DFT results

r²SCAN gives Na2BaSrB2O6 [C2/m] (C2/m order with 40% unlike pairs) a volume per atom of 13 Å3/atom. PET-MAD-S 1.6 (machine-learned potential) gives Pb$_2$CdZnSe$_4$ [#6] (remark: without LO-TO splitting) an ω$_{max}$(Γ) of 200 cm⁻¹. PBEsol predicts that Ti$_4$Mo [#166] has an elastic modulus C$_{33}$ of 229.6 GPa, an elastic modulus C$_{44}$ of 35.46 GPa, a Hill-averaged Poisson ratio of 0.356, a polycrystalline P-wave velocity of 5.738 km/s, a transverse wave speed c$_T$ in a polycrystalline solid of 2.713 km/s and a Debye temperature from elastic wave velocities of 359.5 K. Measurements on Ti0.8Mo0.2 (alloy, bcc (β), Im-3m) find a Debye temperature of 305 K (calorimetric, low-temperature specific heat). PET-OMat-S (machine-learned potential) predicts that AuCuIn [#187] has a volume per atom of 18 Å3/atom. HSE06+D3 gives Sb2Sc2Se3Te3 [R3m] (-0.5% biaxial strain in the (0001) plane) a volume per atom of 27 Å3/atom. AM05 predicts that ScZrRuIn [#99] has a formation energy of -0.5 eV atom⁻¹. HSE06 predicts that Cs$_5$AuAs$_2$ [#166] has a calculated lowest direct bandgap of 1.774 eV and a directionally averaged hole effective mass (harmonic mean) of 0.773 m0. PBEsol predicts that Ca2Sc3S6 [C2/m] (remark: without LO-TO splitting) has an ω$_{max}$(Γ) of 339 cm⁻¹. rev-vdW-DF2 predicts that Sr$_2$SOCl$_2$ [#5] has a formation energy of -2.3 eV atom⁻¹. rVV10 gives HfPt$_2$Se$_5$Te [#156] a ρ of 8.363 g/cm3, a ⟨d$_{NN}$⟩ of 2.637 angstrom, a unit-cell edge length a of 3.835 angstrom, a unit cell dimension c of 17.01 angstrom and an average Hf-site bond length (6 nearest neighbors) of 2.802 angstrom. PBEsol gives Sc2C3N6 [R-3c] (at 5 GPa) an effective mass of electrons of 1.61 m0. HSEsol gives Mo$_2$IrCo [#123] an electronic DOS in a window of about ±0.2 eV centered on the Fermi energy of 0.399 states/eV per atom and a Fermi velocity averaged over the Fermi surface of 8.441 10⁵ m/s. r²SCAN gives NaSbSeTe [#160] a formation energy of -0.6 eV atom⁻¹. PBEsol gives HfTi2Cr2N5 [R3m] a net magnetization of 0.4 μB per atom. HSE06+D3 predicts that C34H16 [P21/c] (-0.75% biaxial strain in the (001) plane) has a calculated lowest direct bandgap of 2.037 eV and a directionally averaged hole effective mass (harmonic mean) of 2.797 m0. SevenNet-0+D3(BJ) (machine-learned potential) predicts that β-magnesium pyrovanadate has a volume per atom of 12 Å3/atom. In the lab, it shows a volume of 12.13 Å³/atom (diffraction).